Simulation summary

1. 600 °C-grown GaAs + 35% AlAs alloy (anion share 0.42, Be dopant at 10^17.55 atoms/cm³): VASP (PBEsol with hybrid band edges) log10 of the free hole concentration p in cm⁻³ 17.48, acceptor ionization energy E_A 0.0373 eV, log₁₀ of the charge carried by compensating defects in e per cm³ 12.28, dopant supersaturation -0.418 eV
2. γ-sodium molybdate: GGA-PBEsol E_form -2.06 eV per atom [expt.: Na2MoO4 (Fd-3m): formation enthalpy -1468 kJ/mol, or -2.173 eV/atom (298.15 K, solution calorimetry)]
3. three-coordinated fluorine with a neighboring yttrium atom in a 2 nm HfO2 dielectric with a 1.17 nm SiO2 underlayer: HSE06 trap levels in a Markov noise model with charge-sheet steps log₁₀ of the random telegraph noise (RTN) in µV 1.91
4. AsScTe2Th (Cmcm, no. 63): r2SCAN meta-GGA calculated density 7.06 g/cm³, energy above the convex hull of competing phases 59 meV atom⁻¹, cohesive energy 4.91 eV per atom, N(E_F) 0.06 per eV per atom